- PbAg2SiO4 (I-4), at 4 GPa: r2SCAN volume 13.9 Å³ per atom
- InCdRbCl6 (P312): HSE06 mean electron effective mass 0.59 electron masses
- BaAu2HfSe4 (I222): PBEsol calculated smallest direct gap 1.209 eV
- Li2AgSc (Fm-3m), on the lattice of ScAgZn2: PBEsol mean distance to the nearest neighbour 2.751 Å, mean distance from the Li site to its 8 nearest neighbours 2.751 Å
- NbFe2Au8 (C2/m): PET-OMat-S (machine-learned potential) lowest optical phonon at the zone centre (negative if imaginary) 50.77 cm⁻¹
- Pd3LaB (Pm-3m): r2SCAN volume 16.9 Å³ per atom [experimental value: volume = 15.13 Å³/atom (diffraction)]
- HfMnCu2S4 (Fmm2): PBEsol+U net magnetic moment 0.00 μB per atom
- PbB2HfO6 (R-3): LAK calculated smallest direct gap 4.939 eV
- molybdenum diphosphide (MoP2) (Cmc2_1), +0.8% biaxial strain in the (001) plane: r2SCAN density of states within about 0.2 eV of the Fermi level 0.166 states/eV per atom, energy relative to the unstrained cell 2.267 meV/atom, mean in-plane stress, positive in tension 2.986 GPa
- PbSnBi2 (I-42d): HSE06 (remark: doubtful: it includes the strain energy of another functional's geometry) formation energy 0.23 eV per atom
- Cd2Rh3Ba (P6/mmm): HSE12+SOC calculated band gap 0.00 eV
- ordered Sc0.5In0.5N (P3m1), -3.6% uniaxial strain along [0001]: r2SCAN lattice constant a 3.636 Å, lattice constant c 15.37 Å, density 5.316 g/cm³, mean distance to the nearest neighbour 2.124 Å, shortest distance from N to its first shell of neighbours 2.079 Å, longest distance from N to its first shell of neighbours 2.248 Å
- Hf2Te (C2/m), +3% biaxial strain in the (001) plane: PBEsol density of states within about 0.4 eV of the Fermi level 0.746 states/eV per atom, energy relative to the unstrained cell 19.43 meV/atom, mean in-plane stress, positive in tension 4.344 GPa
- GaVCu2O4 (P-6m2): PBEsol formation energy -1.48 eV per atom
- Sc4Pt3Zn (P4/mmm), +0.8% biaxial strain in the (001) plane: r2SCAN density of states within about 0.2 eV of the Fermi level 0.473 states/eV per atom, mean in-plane stress, positive in tension 1.621 GPa
- Co2AuSn (P4/mmm), +2% biaxial strain in the (100) plane: PBEsol lowest optical phonon at the zone centre (negative if imaginary) 81.45 cm⁻¹
- FeMn (Pm-3m): PBEsol volume 10.8 Å³ per atom
- Fe2S3 (R-3c): r2SCAN density of states within about 0.2 eV of the Fermi level 0.541 states/eV per atom
- trigonal barium disilicide, +0.75% biaxial strain in the (11-20) plane: PBEsol density of states within about 0.2 eV of the Fermi level 0.360 states/eV per atom, mean Fermi velocity 5.886 10⁵ m/s, energy relative to the unstrained cell 0.947 meV/atom, mean in-plane stress, positive in tension 0.832 GPa
- AlMn4C2As (P-6m2), no spin: PBEsol+SOC (remark: doubtful: it includes the strain energy of another functional's geometry) energy relative to the ferromagnetic start 53.24 meV per Mn atom
- Ag2GeSSe2 (Cmc2_1): BEEF-vdW onset of strong absorption (10 per μm) 1.237 eV, reflectance at 589 nm 29.46 %, refractive index at 589 nm 2.944, extinction coefficient at 589 nm 1.068, refractive index at 193 nm 2.010, extinction coefficient at 193 nm 1.588
- TiMgCl6 (R-3): PBEsol formation energy -1.68 eV per atom
- VFeAs2 (Pmc21): HSE06 formation energy -0.37 eV per atom
- C6H8I4Hg2N2 (P-1): optB88-vdW (remark: doubtful) hole mass (harmonic mean over directions) 1.666 m_e